First-principles data

| Compound | Symmetry | System | Method | Remark | Formation energy [eV per atom] | observed |
|---|---|---|---|---|---|---|
| YGaPbSi | P4/mmm | - | HSE06 | - | -0.36 | - |
| Ba2IrCuCd4 | Amm2 | - | PBEsol | - | -0.17 | - |
| Mg2Y3 | P4/mmm | - | revTPSS | doubtful: it includes the strain energy of another functional's geometry | -0.08 | - |
| Zr6RuO | P-1 | - | r²SCAN | - | -0.90 | - |
| CrGaF6 | P-3 | - | HSE06 | - | -2.91 | - |
| Ca2AgSbS4 | Imma | Imma order with 62% unlike pairs | revTPSS | doubtful: it includes the strain energy of another functional's geometry | -1.14 | - |
| CsNbS2 | P-6m2 | - | vdW-DF-C09 | - | -1.54 | - |
| beta-nickel oxalate | - | - | WC | doubtful: it includes the strain energy of another functional's geometry | -1.03 | formation enthalpy -855.1 kJ/mol (powder) |